Computed values

PET-OMat-S+D3(BJ) (machine-learned potential) run on wurtzstannite CZTS finished: atomic volume = 20 Å3/atom; vs measured: Cu2ZnSnS4 (I-4): volume 20.02 Å³/atom (293 K, diffraction)
DFT (r2SCAN) run on Zr₂MnCu [P4/mmm], P4/mmm-type order, 67% pairs of dissimilar atoms finished: atomic volume = 17 Å3/atom
DFT (LDA) run on SnGeSe₃ [P3̄1m] finished: atomic volume = 24 Å3/atom
r²SCAN+rVV10 run on PtMo2Te3Se3 [R3] finished: atomic volume = 24 Å3/atom
hybrid DFT (HSE06) run on Cs₂KAsF₆ [Fm3̄m] finished: atomic volume = 20 Å3/atom
DFT (PBEsol) run on Ti₅GeSi₂ [I4/mcm] finished: atomic volume = 15 Å3/atom
MEAM (force field) run on D022 VPt3 [I4/mmm], +2.4% biaxial strain in the (001) plane finished: atomic volume = 15 Å3/atom; vs measured: unstrained VPt3 (I4/mmm): volume 14.36 Å³/atom (diffraction)
DFT (PBEsol) run on Na₄CuI₅ [R3̄m] finished: atomic volume = 30 Å3/atom
HSE06+D3 run on C₁₆H₄Cl₄N₄ [P1̄], under 1.5 GPa finished: atomic volume = 12 Å3/atom; vs measured: C16H4Cl4N4 (P-1) at ambient pressure: volume 12.89 Å³/atom (296 K, diffraction)
DFT (r2SCAN) run on NbRu₂ [P6₃/mmc] finished: atomic volume = 15 Å3/atom
r²SCAN+rVV10 run on SnGeTe3 [P21/c] finished: atomic volume = 34 Å3/atom
PET-OMat-S (machine-learned potential) run on VB₃ [R3̄m] finished: atomic volume = 8 Å3/atom
DFT (PBEsol) run on NaCu₂VS₄ [P4̄2m], ε_[110] = +2.4%, uniaxial finished: atomic volume = 24 Å3/atom
DFT (r2SCAN) run on Cu₂NiSn [P4/mmm], ε_[110] = -1.5%, uniaxial finished: atomic volume = 13 Å3/atom; vs measured: unstrained Cu2NiSn (Fm-3m): volume 13.26 Å³/atom (diffraction)
DFT (PBEsol) run on ordered ZnS₀.₇₅Te₀.₂₅ [Pm] finished: atomic volume = 21 Å3/atom
EAM (force field) run on Fe₃Co₂PtNi₆ [Pm] finished: atomic volume = 11 Å3/atom
GFN1-xTB (tight binding) run on Pb3HgTe4 [P-1], P-1 order (remark: doubtful) finished: atomic volume = 29 Å3/atom
DFT (r2SCAN) run on Ti₂Zr₂O [P4/mmm], biaxially strained by +0.8% in the (110) plane finished: atomic volume = 17 Å3/atom
DFT (PBEsol) run on La2CuAu3Sn4 [P-4m2] finished: atomic volume = 23 Å3/atom
DFT (PBEsol) run on CoGaGe [Pnma], biaxially strained by -2.25% in the (001) plane finished: atomic volume = 14 Å3/atom
r²SCAN+D3(BJ) run on C6H3F5O3Se [P-1] finished: atomic volume = 11 Å3/atom
HISS run on Ta₂CrRu [P4/mmm] finished: atomic volume = 15 Å3/atom
DFT (LDA) run on Ag₂CuIn₂ [C2/m], biaxially strained by +1.5% in the (010) plane finished: atomic volume = 18 Å3/atom
EAM (force field) run on Ag₇Pb [Fm3̄m] finished: atomic volume = 19 Å3/atom
SevenNet-l3i5 (machine-learned potential) run on Ti₂TaSn [P4₂/mmc], biaxially strained by -1% in the (001) plane finished: atomic volume = 18 Å3/atom
DFT (PBEsol) run on NiAgSn8 [C222] finished: atomic volume = 24 Å3/atom
DFT (r2SCAN) run on VMn₃Se₆ [R3̄] finished: atomic volume = 21 Å3/atom
DFT (PBEsol) run on ordered ZnSn₀.₅Si₀.₅P₂ [I4̄] finished: atomic volume = 20 Å3/atom
DFT (r2SCAN) run on V4ZnAlC2 [P-6m2], +2% uniaxial strain along [1-100] finished: atomic volume = 12 Å3/atom
r²SCAN+rVV10 run on Ge₂SnCl₇F [Cm] finished: atomic volume = 25 Å3/atom
rev-vdW-DF2 run on titanium diselenide [P6₃/mmc] finished: atomic volume = 22 Å3/atom; vs measured: TiSe2 (P-3m1): volume 21.80 Å³/atom (diffraction)
r²SCAN+D3(BJ) run on BaSr₂Ca₃ [P4/mmm], biaxially strained by +2% in the (100) plane finished: atomic volume = 50 Å3/atom